First-principles data

monoclinic Ta3Ti2C5 (space group C2/m, monoclinic)
functional: DFT-PBE
volume: 11 Å³/atom

wurtzite CdS (space group P63mc, hexagonal), -0.8% equibiaxial strain in (0001)
functional: DFT-PBE
volume: 26 Å³/atom
observed: unstrained CdS (P63mc): volume = 25.12 Å³/atom (diffraction)

monoclinic ordered In0.875Ga0.125As0.125Sb0.875 (space group Cm, monoclinic)
functional: DFT (r2SCAN)
volume: 33 Å³/atom

rhombohedral BiSbSe2Te (space group R3m, rhombohedral)
functional: PET-OMAD-S+D3(BJ) (machine-learned potential)
volume: 27 Å³/atom

orthorhombic HfSnGe2O8 (space group Cmm2, orthorhombic)
functional: SevenNet-l3i5 (machine-learned potential)
volume: 11 Å³/atom

monoclinic ordered In0.125Ga0.75Al0.125N (space group Cm, monoclinic), [100] axis strained uniaxially by -1.5%
functional: PET-OMAD-S (machine-learned potential)
volume: 12 Å³/atom

orthorhombic ordered Hf0.25Zr0.75O2 (space group Cmmm, orthorhombic)
functional: PET-OMAD-S+D3(BJ) (machine-learned potential)
volume: 12 Å³/atom

trigonal ordered Mg0.5Zn0.5O (space group P3m1, trigonal), under 5 GPa
functional: DFT-PBE
volume: 12 Å³/atom

Sr2HfSnO6 (space group P4/mmm)
functional: DFT-PBE
volume: 14 Å³/atom

2H-WTe2
functional: optB88-vdW
volume: 26 Å³/atom

trigonal TiPtSe2Te2 (space group P-3m1, trigonal), under 1 GPa
functional: rev-vdW-DF2
volume: 23 Å³/atom

Pt2Ni2Ga3Al3 (space group Pm), +3% biaxial strain in the (001) plane
functional: DFT-PBE
volume: 16 Å³/atom